PBEsol gives Ba2LaRuO6 [R-3] a unit-cell edge length a of 6.054 angstrom, a unit-cell parameter c of 14.59 angstrom, a calculated density of 6.570 g/cc and a mean nearest-neighbour distance of 2.156 angstrom. LDA predicts that an atomically thin sheet of MnFeBr₄ (uniaxial strain εyy = +4%, y in-plane and ⊥ shortest lattice vector) has a Fermi-level density of states of 1.135 states/eV per atom, a spin polarization near EF of -100 % and a largest local magnetic moment (spin contribution) of 4.333 μB. PBE+U predicts that monoclinic V₂MoO₆ [P2₁/c, monoclinic] has a cell volume per atom of 10.9 Å³/atom. PBEsol predicts that monoclinic Ag₂GaAlO₄ [Pc, monoclinic] has a me* of 0.29 m_e. MACE-MPA-0 (machine-learned potential) predicts that monoclinic ScInGa₂O₆ [Cm, monoclinic] has a Voigt–Reuss–Hill shear modulus of 33.52 GPa, an E_VRH of 92.09 GPa, a ν (Hill average) of 0.374, a longitudinal wave speed cL in a polycrystal of 5.615 km/s, a shear sound speed (polycrystalline) of 2.521 km/s and an elastic Debye temperature θD of 365.3 K. PBE gives tetragonal CoIr₂Si₆ [I4/mmm, tetragonal] a calculated density of 7.699 g/cc, a mean nearest-neighbour distance of 2.400 angstrom, a unit-cell edge length a of 3.892 angstrom, a unit-cell parameter c of 17.42 angstrom and an average Ir-site bond length (8 nearest neighbors) of 2.474 angstrom. vdW-DF-C09 predicts that hexagonal AlN [P-6m2, hexagonal] has a cell volume per atom of 11.3 Å³/atom. Measurements on AlN (P63mc) find a volume of 10.43 Å³/atom (diffraction). r2SCAN+D3(BJ) gives rhombohedral Zr₅Al₂C₃ [R-3m, rhombohedral] (under biaxial strain of +1.6% in the (11-20) plane, other dimensions fixed) a DOS near EF (about ±0.2 eV) of 0.270 states/eV per atom. LDA gives Ge2SbAsTe5 [P3m1] (remark: doubtful: the gap is so narrow that the bands may be inverted) a me* of 0.11 m_e. PBEsol predicts that monoclinic Bi₃Sb [Pm, monoclinic] has a unit-cell edge length a of 4.648 angstrom, a unit cell dimension b of 4.468 angstrom, a unit-cell parameter c of 6.461 angstrom, a calculated density of 9.278 g/cc, a mean nearest-neighbour distance of 3.014 angstrom and a conventional-cell β of 93.06 degrees. PBEsol predicts that an atomically thin sheet of AlBAs₂ (constrained to the AlBP₂ lattice) has an ionization energy of 4.88 eV. PBE gives monoclinic ScV₅Ge₅ [C2/m, monoclinic] a unit-cell edge length a of 18.30 angstrom, a unit cell dimension b of 5.075 angstrom, a unit-cell parameter c of 7.763 angstrom and a conventional-cell β of 115.0 degrees.